Calculated properties

## wurtzite ZnTe (P63mc)
GW (G0W0@PBE) results
computed bandgap: 2.28 eV
experimental value: ZnTe (P63mc): band gap = 2.3 eV (nanostructure, micro-photoluminescence of single nanowires at room temperature)

## Ni3In5Al (P3m1)
DFT (PBE) results
computed bandgap: 0.00 eV

## ScInN2 (R-3m)
r2SCAN+rVV10 results
computed bandgap: 1.44 eV

## ordered InP0.25Sb0.75 (P3m1), +1.6% biaxial strain parallel to (0001)
vdW-DF2 results
computed bandgap: 0.00 eV

## CsMoF3 (Pm-3m)
LAK results
computed bandgap: 0.00 eV

## ordered In0.5Al0.5N (P3m1), pressurized to 3 GPa
DFT (PBEsol) results
computed bandgap: 0.98 eV
experimental value: In0.5Al0.5N (alloy, wurtzite, P63mc): optical gap = 2.56 eV (film, sputtered on sapphire, degenerate n-type 10^20-10^21 cm-3, Burstein-Moss shifted)

## GeSi3 (P21/m)
DFT (r2SCAN) results
computed bandgap: 0.51 eV

## 1T-TiSe2 (P-3m1)
LDA (VWN) results
computed bandgap: 0.00 eV
experimental value: band gap = 0.08 eV (1T, normal state (1x1x1), 300 K, ARPES)